| formula | symmetry | system | experiment | method | theoretical energy gap [eV] |
|---|---|---|---|---|---|
| cubic perovskite LaAlO3 | - | +0.8% biaxial strain in the (001) plane | unstrained LaAlO3 (perovskite, R-3c): band gap = 5.6 eV | GGA-PBE | 3.34 |
| RuPbGeTaO6 | No. 216 | - | - | LAK | 0.00 |
| CaCrO4 | I41/amd | - | - | HSE | 3.60 |
| ordered Hf0.5Zr0.5SSe | No. 156 | +2.4% biaxial strain in the (0001) plane | - | GW (G0W0@PBE) | 1.25 |
| Cu3Ni | I4/mmm | -2% uniaxial strain along [100] | unstrained Cu0.75Ni0.25 (alloy, Fm-3m): band gap = 0 eV (metallic, no gap) | r²SCAN | 0.00 |
| ordered Ga0.25Al0.75N | No. 12 | - | Ga0.25Al0.75N (alloy, P63mc): band gap = 5.2 eV (film, doped, 295 K, photoluminescence) | GGA-PBEsol | 2.72 |
| ZrTiO4 | Cmmm | -1% biaxial strain in the (001) plane | unstrained ZrTiO4 (alloy, Pbcn): band gap = 3.65 eV (diffuse reflectance at room temperature) | PBEsol+U | 2.45 |
| ordered Sn0.5Ge0.5O2 | No. 65 | -3% biaxial strain in the (010) plane | - | HSE | 3.21 |